Computed values

## rhombohedral barium titanate (R3m, rhombohedral), +1% uniaxial strain along [0001]
PBE results
V/N: 13.7 Å³ per atom
measured: unstrained BaTiO3 (R3m): volume = 12.84 Å³/atom (diffraction)